With DFT-PBE, we obtain for ordered ZrGa1.5Al1.5 (I-4m2, No. 119) (+0.8% (001) biaxial strain) an electronic DOS in a window of about ±0.2 eV centered on the Fermi energy of 0.266 states/eV per atom.
With DFT-PBE, we obtain for Cu5AgSn2 (Pmm2, No. 25) (with the lattice vectors of Cu5NiSn2) an avg. NN distance rNN of 2.616 Å and a ⟨dNN⟩ (Ag site, 12-fold coordination) of 2.763 Å.
Calculations on Li2NaAs (Fm-3m, No. 225) with DFT-PBE yield an effective mass of electrons of 0.29 m_0.
Calculations on CaMg2N2 (P-3m1, No. 164) with DFT-PBE yield a wavenumber of the lowest-lying optical phonon at the Brillouin zone centre (negative if imaginary) of 178.2 cm-1.
Calculations on Al2B2N3P (Pmm2) with PBE+D3 yield a formation energy of -0.5 eV/atom.
Calculations on LaBiAl2O6 (R32, No. 155) with revPBE yield a theoretical E_gap of 2.7 eV.
With MACE-MPA-0+D3(BJ) (machine-learned potential), we obtain for rutile GeO2 a relative energy vs. the P6222 polymorph of -139.9 meV/atom.
Experiment gives unstrained CrPb2O5 (C2/m) a volume of 16.03 Å³/atom (diffraction). Calculations on phoenicochroite (CrPb2O5) (uniaxial strain ∥ [100]: +0.8%) with DFT (r2SCAN) yield a volume of 16 Å^3/atom.
With hybrid DFT (HSE06), we obtain for Ca2ZrTiO6 (I4/m, No. 87) (with the lattice vectors of Sr2ZrTiO6) a theoretical E_gap of 4.2 eV.
Calculations on GaAl2N3 (P3m1, No. 156) (+1% biaxial strain in (0001), no Poisson relaxation) with DFT-PBEsol yield an avg. NN distance rNN of 1.916 Å, a distance from aluminum to the closest atom in its first coordination shell of 1.907 Å and a first-shell Al bond distance (max.) of 1.918 Å.
Calculations on Zr2CrSi6 (C222, No. 21) (-1.2% (100) biaxial strain) with MACE-MPA-0 (machine-learned potential) yield an E_strain of 4.550 meV/atom and an average in-plane stress (tensile positive) of -4.206 GPa.
With DFT-PBEsol, we obtain for InGaAlAs3 (P3m1, No. 156) (remark: without LO-TO splitting) a highest-frequency Γ mode without LO–TO splitting of 359 cm-1.
With PET-MAD-S 1.6 (machine-learned potential), we obtain for Be3La2Sb4 (P-6m2, No. 187) a C44 of 15.49 GPa.
Calculations on PbCdO2 (Pmma, No. 51) with PBE+D3(BJ) yield a volume of 16 Å^3/atom.
As measured, unstrained NbC (Fm-3m) has a shear modulus of 167 GPa (average shear modulus), a Young's modulus of 580 GPa and a Poisson's ratio of 0.227. As measured, unstrained NbC (rock salt, Fm-3m) has a C11 of 620 GPa (single crystal), a C12 of 200 GPa (single crystal) and a C44 of 150 GPa (single crystal). Calculations on NaCl-type NbC (with the lattice vectors of NbN) with MACE-MPA-0 (machine-learned potential) yield a shear modulus (VRH average) of 195.3 GPa, a Young's modulus (Voigt–Reuss–Hill average) of 502.3 GPa, a C11 of 774.0 GPa, a C12 of 199.9 GPa, a C44 of 150.2 GPa and a Poisson's ratio (Hill) of 0.286.
With PBE0@PBE, we obtain for Mo2S2SeTe (P3m1, No. 156) (uniaxial strain ∥ [0001]: +1%) a theoretical E_gap of 1.6 eV.
In the lab, NiCrO4 (Cmcm) shows a volume of 11.57 Å³/atom (diffraction). Calculations on NiCrO4 (Cmcm, No. 63) with MACE-MPA-0 (machine-learned potential) yield a volume of 12 Å^3/atom.
Calculations on Br2Cl3F3 (Cm) with PET-MAD-S 1.6+D3(BJ) (machine-learned potential) yield a volume of 22 Å^3/atom.
In experiments on SnO2 (P42/mnm), the highest zone-centre phonon is 782 cm⁻¹ (rutile, single crystal, B2g). Calculations on rutile SnO2 (P42/mnm, No. 136) with PBE+SOC (remark: without LO-TO splitting) yield a highest-frequency Γ mode without LO–TO splitting of 707 cm-1.
Calculations on Zn4S3Se (P3m1) (at 3 GPa) with GLLB-SC yield a theoretical E_gap of 3.1 eV.
Calculations on Li2TeO3 (Cc, No. 9) with DFT (LDA) yield a distance from oxygen to the closest atom in its first coordination shell of 1.886 Å and a first-shell O bond distance (max.) of 2.210 Å.
Calculations on a nanosheet of W3S5Te (under an in-plane biaxial strain of +1.5%) with Stillinger-Weber (force field) yield an E_strain of 5.672 meV/atom and an avg. in-plane σ2D (tension > 0) of 1.985 N/m.
Calculations on Ba2SrTi3O9 (Pm, No. 6) (+2.4% biaxial strain in (001), no Poisson relaxation) with B3LYP yield a theoretical lowest direct bandgap of 4.357 eV.
Calculations on HgCdSTe (P3m1, No. 156) with DFT-PBEsol yield a volume of 30 Å^3/atom.
Calculations on a nanosheet of BP with PW91 yield a wavenumber of the lowest-lying optical phonon at the Brillouin zone centre (negative if imaginary) of 299.0 cm-1.
With PBE+D3(BJ), we obtain for Se (C2/m) (remark: doubtful: the k-mesh, or the interpolation on it, may be too coarse) an electronic DOS in a window of about ±0.2 eV centered on the Fermi energy of 0.173 states/eV per atom and a Fermi-surface average of vF of 5.888 10⁵ m/s.
With PBE+D3, we obtain for LiNbO3-type ZnGeO3 (R3c, No. 161) (-1% (0001) biaxial strain) a volume of 10 Å^3/atom.
Calculations on Tl2CdSnTe4 (I-42m, No. 121) (uniaxial strain ∥ [110]: +0.75%) with DFT-PBE yield a direction-averaged hole mass mh (harmonic mean) of 0.453 m_0, an E_strain of 0.127 meV/atom and a uniaxial stress (tension positive) of 0.189 GPa.
Calculations on MnCu3 (P4/mmm, No. 123) with PET-OMat-S (machine-learned potential) (remark: not the ground state) yield a bulk modulus B of 114 GPa.
Calculations on Ge2BiSb3Te8 (Cm) (at 4 GPa) with DFT (r2SCAN) yield a first-shell Sb bond distance (max.) of 3.182 Å and a relative volume change of -8.783 %.
With hybrid DFT (HSE06), we obtain for Cd2WMoO8 (P2, No. 3) (uniaxial strain ∥ [001]: +2.4%) a theoretical E_gap of 3.8 eV.
With DFT (r2SCAN), we obtain for ScN (Fm-3m, No. 225) (with the lattice vectors of InN) a shear modulus (VRH average) of 123.9 GPa, a Young's modulus (Voigt–Reuss–Hill average) of 285.7 GPa, a C11 of 247.4 GPa, a C12 of 81.93 GPa and a C44 of 162.4 GPa.